First-principles data

Within DFT-HSE06, ordered Sr5Mg0.5Cd0.5 (space group No. 139) is found to have a volume of 50 Å³/atom.
Within vdW-DF2, AlCLaO (space group No. 186) is found to have a volume of 16 Å³/atom.
Within DFT-PBEsol, NaAgCdGeSe4 (space group I-4) is found to have a volume of 27 Å³/atom.
Within PET-OMat-S (machine-learned potential), NbPtRhRu (space group No. 47) is found to have a volume of 15 Å³/atom.
Within DFT-HSE06, Mg4ZnSe5 (space group I4/m) is found to have a volume of 20 Å³/atom.
Within DFT-r2SCAN, AuHf4Rh (space group No. 123) is found to have a volume of 19 Å³/atom.
Within DFT-r2SCAN, CdMg3SSe2Te (space group No. 8) is found to have a volume of 28 Å³/atom.
Experimentally, unstrained O2RbSc (P63/mmc) has a volume of 14.63 Å³/atom (diffraction). O2RbSc (space group No. 194) (uniaxial strain ε = +2% along [1-100]) was studied in MS0, where its volume equals 15 Å³/atom.
Measurements on unstrained Pd3Ti (Pm-3m) find a volume of 13.94 Å³/atom (diffraction). L12 Pd3Ti (uniaxial strain ε = +1.5% along [111]) was studied in DFT-HSE06, where its volume equals 15 Å³/atom.
AlNbO4 (space group No. 13) was studied in PET-MAD-S 1.6+D3(BJ) (machine-learned potential), where its volume equals 10 Å³/atom.
Within r²SCAN+rVV10+SOC, Cr2Pd (space group P4/nmm) (at 2 GPa) is found to have a volume of 12 Å³/atom.
AuCu2Se4V (space group No. 111) was studied in PET-MAD-S 1.6 (machine-learned potential), where its volume equals 23 Å³/atom.
AuPt5 (space group No. 123) (at 10 gigapascals) was studied in DFT (LDA), where its volume equals 15 Å³/atom.
Cd5S4Te2Zn (space group No. 1) was studied in DFT-r2SCAN, where its volume equals 27 Å³/atom.
CdMgSSe (space group No. 156) (+2% (0001) biaxial strain) was studied in DFT-r2SCAN, where its volume equals 26 Å³/atom.
Cd2SSe2Sn (space group No. 156) was studied in DFT-PBEsol, where its volume equals 23 Å³/atom.